The (110) surface of Zn2OS in No. 122 (7.0 Å film) was studied in WC, where its electron affinity χ equals 4.0 eV.
An In(Ta) center in double perovskite TaAlSr2O6 (1 in 4) was studied in HSE06 hybrid DFT, where its calculated maximum bandgap in the neighbourhood of the Fermi energy equals 4.909 eV and its calculated E_LUMO − E_HOMO equals 0.000 eV.
Within DFT (PBEsol), a slab cut parallel to the (11-20) plane of Ni2Pt7 (about 7 Å thick ({211} on the underlying cubic axes)) is found to have a net magnetization of 0.3 μB/atom.
The (010) surface of Ti2NbMo3 in Amm2 (4.4 Å film) was studied in HISS (remark: doubtful: it includes the strain energy of another functional's geometry), where its specific surface energy equals 2.8 J m⁻².
Within DFT (PBEsol), Al3Cu7Ca2 in No. 10 is found to have a D(E) averaged from about 0.4 eV below to about 0.4 eV above E_F of 0.439 states/eV per atom.
Within DFT (PBEsol), Sn2InNi8 in No. 71 is found to have a calculated energy band gap of 0.0 eV.
In experiments on CdGeP2 (chalcopyrite, I-42d), the band gap is 1.72 eV (300 K, direct, undoped). Within AM05, Si substituting for P in chalcopyrite CdGeP2 in I-42d (25% Si) is found to have a calculated maximum bandgap in the neighbourhood of the Fermi energy of 0.306 eV and a calculated E_LUMO − E_HOMO of 0.000 eV.
Within r²SCAN+SOC, a neutral V(Ir) center in In2PdIrMg4 in No. 187 (32-atom cell, from the pure elements) (remark: doubtful: it includes the strain energy of another functional's geometry) is found to have a defect formation enthalpy ΔH_f of 1.8 eV.
In experiments on undoped ZnTe (F-43m), the band gap is 2.26 eV (298 K). A Si(Zn) center in ZnTe (1 in 16) was studied in HSE06 hybrid DFT, where its calculated maximum bandgap in the neighbourhood of the Fermi energy equals 1.202 eV and its calculated E_LUMO − E_HOMO equals 1.202 eV.
Within OFR2, the (010) surface of Ta2Rh3 in Fdd2 (13.1 Å film) (remark: doubtful: it includes the strain energy of another functional's geometry) is found to have a specific surface energy of 2.9 J m⁻².
Experimentally, PaCl4 (I41/amd) has a volume of 26.25 Å³/atom (diffraction). PaCl4 in No. 141 was studied in DFT (PBEsol), where its mean atomic volume equals 26 Å^3/atom.
Within HSE06 hybrid DFT, the (100) surface of Mn2La2O3Se2 in No. 139 (4.0 Å film) (remark: not the ground state) is found to have an ionization potential of 4.8 eV.
Experimentally, PbSe0.5Te0.5 (alloy, Fm-3m) has a band gap of 0.3 eV (300 K, optical gap). Pb2SeTe in No. 12 was studied in M06-SX, where its calculated maximum bandgap in the neighbourhood of the Fermi energy equals 1.228 eV and its calculated E_LUMO − E_HOMO equals 1.228 eV.
A Pd(Pt) center in Al2PtRu in No. 123 (1 in 8) was studied in optPBE-vdW, where its D(E) averaged from about 0.4 eV below to about 0.4 eV above E_F equals 0.205 states/eV per atom.
Ni2La2O5 in No. 84 was studied in HSE06 hybrid DFT, where its length of lattice vector a equals 6.614 angstrom, its unit-cell parameter c equals 5.375 angstrom, its crystallographic density D_x equals 6.713 g cm⁻³, its average distance from each atom to its closest neighbor equals 2.047 angstrom and its mean bond length at the La site for 8-fold coordination equals 2.530 angstrom.
The (101) surface of VW4Si3 in I4/mcm (10.7 Å film) was studied in rev-vdW-DF2, where its D(E) averaged from about 0.2 eV below to about 0.2 eV above E_F equals 0.736 states/eV per atom.
Within r²SCAN+D4, Zn4Cd2Be6Te11Br in No. 156 (far pair) (remark: doubtful: it includes the strain energy of another functional's geometry) is found to have a pair interaction energy E_int (negative values indicate attraction) of -1.621 eV.
Al2RhIrFe2Ti2 in No. 115 was studied in r2SCAN meta-GGA, where its length of lattice vector a equals 4.197 angstrom and its unit-cell parameter c equals 5.934 angstrom.
CdRaSbF in No. 129 was studied in optB88-vdW, where its calculated E_LUMO − E_HOMO equals 0.025 eV.
RuMgSi4 in No. 69 was studied in DFT-LDA, where its D(E) averaged from about 0.4 eV below to about 0.4 eV above E_F equals 0.172 states/eV per atom.
Within r²SCAN+D3(BJ), Si substituting for As in CdSnPAs in I212121 (1 in 10) (remark: doubtful) is found to have a substitution energy of 1.6 eV.
A neutral Zr(i) center in VZrAt6 in No. 162 (24-atom cell) was studied in CAM-B3LYP (remark: doubtful: the k-mesh, or the interpolation on it, may be too coarse), where its calculated maximum bandgap in the neighbourhood of the Fermi energy equals 3.772 eV, its calculated E_LUMO − E_HOMO equals 3.772 eV and its total spin magnetic moment of the cell equals 7 μB.
Within DFT (PBEsol), the (010) surface of MnRhP in Pnma (3.6 Å film) is found to have a specific surface energy of 2.0 J m⁻².
Within rVV10, the (10-10) surface of Mg2Ge in P-62m (6.2 Å film) (remark: doubtful) is found to have a D(E) averaged from about 0.2 eV below to about 0.2 eV above E_F of 0.648 states/eV per atom.